Computed values

crystal & space group & theory & calculated Eg [eV] & lab value \\
\hline
CsGaSe2-mC64 & C2/c & DFT-HSE06 & 2.98 & - \\
Hg2Co3O8 & P-1 & DFT-HSE06 & 1.92 & - \\
CuAlGeS4 & I-4 & DFT-HSE06 & 2.97 & - \\
PdSnSe4 & P2/m & DFT-HSE06 & 0.00 & - \\
Rb3Mg2NpSe6 & C2/m & r2SCAN+rVV10 & 0.76 & - \\
LaNiOs & Imma & DFT-r2SCAN & 0.00 & - \\
Rb2NiWS4 & Fddd & DFT-HSE06 & 1.58 & - \\
Nb4Rh5As5 & I-4 & DFT-HSE06 & 1.47 & - \\
Y2ZrPd5Al2 & P4/mbm & DFT-r2SCAN & 0.00 & - \\
C10H8CuN10 & P2_1/c & DFT-HSE06 & 3.58 & - \\
Eu4Cl9 & C2/c & DFT-HSE06 & 0.00 & - \\
NaTlZn2F6 & P4/mmm & DFT-r2SCAN & 4.45 & - \\
US2Cl2 & C2/m & r2SCAN+rVV10 & 1.00 & - \\
CaSnF6 & Fm-3m & DFT-HSE06 & 8.10 & - \\
Ca2Pd3CuSi4 & P-4m2 & DFT-r2SCAN & 0.00 & - \\
NaLi3GeO4 & I41/a & DFT-HSE06 & 5.64 & - \\
Fr3Mn2O8 & R-3m & DFT-HSE06 & 0.00 & - \\
ZrWAl & Imma & DFT-r2SCAN & 0.00 & - \\
LaPt4Sn & F-43m & DFT-r2SCAN & 0.00 & - \\
Na2Sr3ThS6 & C2/m & DFT-HSE06 & 3.54 & - \\
CdBO2(OH) & P2_1/c & DFT-HSE06 & 4.58 & - \\
BaW2O6 & C2/m & DFT-HSE06 & 1.80 & - \\
C10H10ClNO4 & P21/m & DFT-HSE06 & 3.98 & - \\
MnTiN2 & I41/amd & DFT-HSE06 & 0.00 & - \\
Bi4Te3Se3 & Cm & DFT-HSE06 & 0.66 & - \\
Ge3Te2Se & P3m1 & DFT-HSE06 & 0.74 & - \\
C9H10N4O2S & P-1 & r2SCAN+rVV10 & 1.41 & - \\
ZrSbH & P-6m2 & DFT-HSE06 & 0.06 & - \\
VAsO4 & P2_1/c & DFT-HSE06 & 2.99 & - \\
Ag2Al13 & P-1 & DFT-r2SCAN & 0.00 & - \\
Ac2RuO6 & P2_1/c & DFT-r2SCAN & 0.06 & - \\
lanthanum gallate (LaGaO3) & Imma & DFT-HSE06 & 5.20 & LaGaO3 (Pnma): band gap 4.4 eV \\